Computed values

At the PET-OMat-S (machine-learned potential) level, BAlPSb (space group Fmm2) shows a longitudinal wave velocity of the polycrystalline aggregate of 6.080 km s⁻¹, a polycrystalline transverse sound velocity of 3.516 km s⁻¹ and a Debye temperature (elastic) of 431.4 K.

At the r²SCAN level, AuSi₂ (space group Pbca) shows a cell length a of 6.187 Å, a b-axis length of 6.230 Å, a length of lattice vector c of 10.87 Å, a ρ_calc of 8.025 g/cm^3, an average nearest-neighbor distance ⟨dNN⟩ of 2.391 Å and a minimum pair distance r_min around Au sites of 2.475 Å.

According to LDA, Y₄Po₃Te (space group Pm3̄m) has a theoretical bandgap of 0.0 eV.

According to PBEsol, CoNiAgAl₃ (space group I4/mmm) (I4/mmm-type order, 80% pairs of dissimilar atoms) has a volume per atom of 13 Å³ per atom.

According to PBEsol, CaRhFeP₂ (space group I4̄m2) has a DOS within ~0.2 eV of EF of 0.487 states/eV per atom, a Hill-averaged shear modulus GH of 91.72 GPa, a Hill-averaged Young's modulus of 223.6 GPa, a c11 of 281.4 GPa, a c12 of 108.4 GPa and a c13 of 73.76 GPa.

According to r²SCAN, ordered Cd₀.₈Hg₀.₂O (space group C2/m) (+3.6% equibiaxial strain in (001)) has an average in-plane stress (tensile positive) of 5.083 GPa.

According to PBEsol, LaNiSb (space group P6₃/mmc) (+1.2% equibiaxial strain in (101̄0)) has a volume per atom of 23 Å³ per atom.

At the r²SCAN level, In₈AlGaAs₁₀ (space group Cm) (uniaxial strain ε = -1% along [010]) shows a theoretical Eg^dir of 0.338 eV.

At the SevenNet-l3i5 (machine-learned potential) level, YInRu2O7 (space group Imma) (remark: not the ground state) shows a formation enthalpy of -1.7 eV/atom.

According to r²SCAN, Ni3Ga (space group I4/mmm) (-1.5% uniaxial strain along [110]) (remark: doubtful: the average over energy may be far from the value at the Fermi level itself, and can even change the other way) has a DOS within ~0.2 eV of EF of 1.325 states/eV per atom.

At the TASK level, MgScNO (space group Pbcm) (under an applied pressure of 1.5 GPa) shows an electron effective mass of 0.69 mₑ.

According to MACE-MPA-0 (machine-learned potential), CsAgRuCl₆ (space group P312) has a softest optical mode frequency at q = 0 (negative if unstable) of 31.75 cm⁻¹.

According to r²SCAN, In2AlNSb2 (space group F222) has a DOS within ~0.2 eV of EF of 0.421 states/eV per atom.

According to HSE06, Cr₃N₂ (space group R3̄c) has a formation enthalpy of 0.3 eV/atom.

According to r²SCAN, Au2InGa2 (space group P63/mmc) (+3% uniaxial strain along [0001], other dimensions held) has a DOS within ~0.2 eV of EF of 0.316 states/eV per atom, a total energy per atom referenced to zero strain of 8.844 meV atom⁻¹ and a uniaxial stress σ (positive in tension) of 4.589 GPa.

At the r²SCAN0 level, brannerite-type zinc metavanadate (+1.5% equibiaxial strain in (010)) shows a theoretical bandgap of 4.7 eV. Experiment gives unstrained ZnV2O6 (C2/m) a band gap of 2.09 eV (powder, diffuse reflectance).

At the PBEsol level, Ta₅Ag₃ (space group C2/m) (lattice fixed to that of Mo₅Ag₃) shows a DOS within ~0.2 eV of EF of 0.756 states/eV per atom.

At the PBEsol level, Mg₂GdNi₉ (space group R3̄m) shows a cell length a of 4.789 Å, a length of lattice vector c of 23.35 Å, a ρ_calc of 7.886 g/cm^3 and an average nearest-neighbor distance ⟨dNN⟩ of 2.475 Å.

At the HSE06+D3 level, AgGaP₂Se₆ (space group P3̄1c) shows a theoretical Eg^dir of 1.553 eV. As measured, AgGaP2Se6 (α, orthorhombic, Pbca) has a band gap of 2.6 eV.

According to PET-OMAD-S (machine-learned potential), Cd₄ZnSTe₄ (space group R3m) has a softest optical mode frequency at q = 0 (negative if unstable) of 21.48 cm⁻¹.

According to HISS, CsCrP₂S₇ (space group C2) has a max. atomic spin moment ms of 2.977 Bohr magnetons.

At the r²SCAN level, orthorhombic tridymite (silica) (space group C222₁) (uniaxial strain ε = -1% along [100]) shows an electron effective mass of 0.55 mₑ. When SiO2 (amorphous) is measured, the electron mass is 0.5 m_e (film, tunnelling effective mass, thermally grown thin oxide, Fowler-Nordheim tunnelling).

At the PET-OMat-S (machine-learned potential) level, Sr₂Co₃O₅ (space group Cmmm) shows a softest optical mode frequency at q = 0 (negative if unstable) of 59.40 cm⁻¹.

At the OFR2 level, SnZn3 (space group Pm-3m) shows a DOS within ~0.2 eV of EF of 0.360 states/eV per atom.

According to HSE06, Cu2MgGeTe4 (space group I-4) (remark: doubtful: it includes the strain energy of another functional's geometry) has a formation enthalpy of -0.4 eV/atom.

According to PBEsol, KIn₃I₄ (space group Cmmm) has a bulk modulus B of 17 GPa.

According to WC, La₂STeH₂ (space group P3̄m1) has a formation enthalpy of -1.5 eV/atom.

At the HSE06 level, Mg₂Be₃SSe₄ (space group R3m) shows a volume per atom of 20 Å³ per atom.

At the HSE06 level, NaCl-type neptunium nitride shows a magnetic moment per atom of 1.8 μ_B/atom. In experiments on it, the saturation moment per atom is 0.7 μB (NaCl type, extrapolated to 0 K).

At the r²SCAN+rVV10 level, C6H4S4 (space group P21/c) (at 4.5 GPa) shows a theoretical bandgap of 1.0 eV.

At the HSEsol+SOC level, ordered Ta₀.₅Nb₀.₅N (space group Pmma) shows a theoretical bandgap of 0.0 eV.

According to PBEsol, Sb3P5O14 (space group P-1) has a ρ_calc of 3.530 g/cm^3, an average nearest-neighbor distance ⟨dNN⟩ of 1.718 Å, a cell length a of 6.518 Å, a b-axis length of 6.725 Å, a length of lattice vector c of 8.206 Å and a P-site bond distance averaged over the first neighbor shell of 2.233 Å.